First-principles data

Compound; Symmetry; Case; experimental value; Theory; Remark; Calculated direct band gap [eV]
monoclinic SbN; C2/m; -; -; DD-r2SCANH; -; 2.570
ZrTiSe4; P2/m; +3% biaxial strain in the (100) plane; -; vdW-DF2; doubtful: the gap is so narrow that the bands may be crossed or inverted; 0.105
trigonal Ag2GaAlO4; P-3m1; -; -; DFT-HSE06; -; 3.823
rhombohedral Pb4SnSe2Te3; R3m; -; -; DFT-HSE06; -; 0.615
tetragonal BeCdGe2As4; I-4; -; -; DSH+SOC; -; 1.045
anticotunnite Li2O; -; -; -; DFT (LDA); -; 5.801
tetragonal Na2Ca2SbBi; P4mm; -; -; AK13; -; 2.537
monoclinic CdZn3Se4; Pm; -; CdZn3Se4 (alloy, F-43m): band gap 2.46 eV (film, 15 K, photoluminescence); DSH; -; 2.585
tetragonal CuMg2AlS4; I-4; -; -; AM05; -; 2.120
orthorhombic MgLa2O4; Cmce; -; -; DD-PBE0; -; 5.375
trigonal InNH2; P3m1; -; -; r2SCAN+rVV10; -; 2.240
antiperovskite Mg3NBi; -; under 10 GPa pressure; -; DFT (LDA); -; 0.955
rhombohedral InGa2BP4; R3m; +1% (0001) biaxial strain, out-of-plane dimension fixed; -; GW (G0W0@HSE06); -; 1.051
rhombohedral BaZrO3; R-3; -; BaZrO3 (cubic perovskite, Pm-3m): smallest direct gap 4.89 eV (UV-visible transmittance); DFT-HSE06; -; 6.051
SnSi9; I-4; -; -; DFT-HSE06; -; 1.781
NaHSe; Ama2; -; -; MGGAC; -; 3.873
zinc-blende ZnSe; F-43m; -; band gap 2.7 eV (zincblende, 298 K); DFT (LDA); -; 1.260
tetragonal MgAl2Se4; I-42m; -1.5% (001) biaxial strain; -; QSGW; -; 4.193
CaHOI; P63mc; at 1.5 GPa; -; evGW0@PBEsol; -; 5.519
Rb3K3TeS2Se3; R3; -0.75% uniaxial strain along [1-100]; -; DFT (LDA); -; 0.895
monoclinic Ca2SiO4; P21/m; -; -; B1WC; -; 5.738
tetragonal GaAl4P2As3; I-4m2; uniaxial ε_[110] = +1.5%, ε⊥ = 0; -; DFT-PBEsol; -; 1.389
monoclinic Ba4ClF7; Pm; -; -; DFT-HSE06; -; 7.501
cubic perovskite CsMgCl3; -; -; CsMgCl3 (P63/mmc): band gap 8.5 eV; DFT-HSE06; -; 5.694